At the PBEsol level, HfAgAu3 [Amm2] (remark: doubtful: it relaxed to a cell whose proportions differ from the given one's by over 8%) shows a formation energy of -0.3 eV/atom.
According to PBEsol+SOC, NaLi2AcP2 [P-3m1] (remark: doubtful: it includes the strain energy of another functional's geometry) has a formation energy of -0.9 eV/atom.
At the HSE06 level, Ti5WZn2 [I4/mmm] (remark: doubtful: it includes the strain energy of another functional's geometry) shows a formation energy of -0.1 eV/atom.
At the HSE06 level, Mo4Cr [I4/m] (remark: doubtful: it includes the strain energy of another functional's geometry) shows a formation energy of 0.3 eV/atom.
At the r²SCAN level, Y6NiSi2 [P-62m] shows a formation energy of -0.5 eV/atom.
At the PBEsol level, Sc3Te2Se2 [C2/m] shows a formation energy of -1.5 eV/atom.
According to PET-OMat-S (machine-learned potential), Co2NiAu6Ga6 [R3] has a formation energy of -0.1 eV/atom.
According to r2SCAN+SOC, PdTl2F6 [P-3m1] has a formation energy of -1.8 eV/atom.
At the PBEsol level, Fe2Ir [Cmcm] (remark: not the ground state; doubtful) shows a formation energy of -0.1 eV/atom.
At the HSE06 level, CsRb2K2LiBi2 [R-3m] shows a formation energy of -0.5 eV/atom.
At the PBEsol level, Ir4AgRh2 [Amm2] shows a formation energy of 0.2 eV/atom.
At the r2SCAN+SOC level, copper zinc tin sulfide [Pmc21] shows a formation energy of -0.5 eV/atom. Experimentally, Cu2ZnSnS4 (I-4) has a formation enthalpy of -468 kJ/mol, or -0.606 eV per atom (at 298 K, by reaction calorimetry from simple sulphides).
At the SCAN+rVV10 level, Ag2HgSiS3Se [Cm] (remark: doubtful: it includes the strain energy of another functional's geometry) shows a formation energy of -0.4 eV/atom.
According to PBEsol, Y4AlCl5 [C2/m] has a formation energy of -1.6 eV/atom.
According to r²SCAN, Ga2Al3As2Sb3 [R3m] has a formation energy of -0.3 eV/atom.
According to PBEsol, ZrMo6P4 [P-6m2] has a formation energy of -0.7 eV/atom.
According to r2SCAN+rVV10, Co5NiCu [R3m] (remark: doubtful: it includes the strain energy of another functional's geometry) has a formation energy of 0.0 eV/atom.
At the LDA level, Cu4InSn2Bi [Pmm2] (remark: doubtful: it includes the strain energy of another functional's geometry) shows a formation energy of 0.0 eV/atom.
At the LDA level, ScPdAuAg [I-4m2] (remark: doubtful: it includes the strain energy of another functional's geometry) shows a formation energy of -0.6 eV/atom.
At the r²SCAN level, MgSc4PdCu2 [R-3m] shows a formation energy of -0.4 eV/atom.
According to PET-OMAD-S (machine-learned potential), HgSnBi2 [Fm-3m] has a formation energy of 0.1 eV/atom.
According to r2SCAN+D3(BJ), K3RbCdP2 [R3m] (remark: doubtful: it includes the strain energy of another functional's geometry) has a formation energy of -0.5 eV/atom.
At the optPBE-vdW level, δ-strontium metasilicate (remark: doubtful: it includes the strain energy of another functional's geometry) shows a formation energy of -3.2 eV/atom. Experiment gives SrSiO3 (C2/c) a formation enthalpy of -1633.9 kJ/mol, or -3.3868 eV/atom (298 K).
According to rev-vdW-DF2, Al2Sn4O11 [P-1] has a formation energy of -2.1 eV/atom.
According to r2SCAN+SOC, LaZr2Ir2 [I4/mmm] (remark: doubtful: it includes the strain energy of another functional's geometry) has a formation energy of -0.9 eV/atom.
At the r²SCAN level, Sc6InGaN8 [C2] shows a formation energy of -1.6 eV/atom.
According to PBEsol, BaZnAlSi2 [I-4m2] has a formation energy of -0.3 eV/atom.
At the PBEsol level, tysonite-type bismuth fluoride shows a formation energy of -2.4 eV/atom. Experimentally, BiF3 (phase not stated) has a formation enthalpy of -211 kcal/mol (298 K).
According to PBEsol, Fe3Ir [R-3m] has a formation energy of 0.1 eV/atom.
According to r²SCAN, LuWN3 [C2/c] has a formation energy of -1.2 eV/atom.
At the HSE06 level, K2HgTe2 [C2/m] shows a formation energy of -0.9 eV/atom.
At the LDA level, LaTlSeTe [R3m] (remark: doubtful: it includes the strain energy of another functional's geometry) shows a formation energy of -1.2 eV/atom.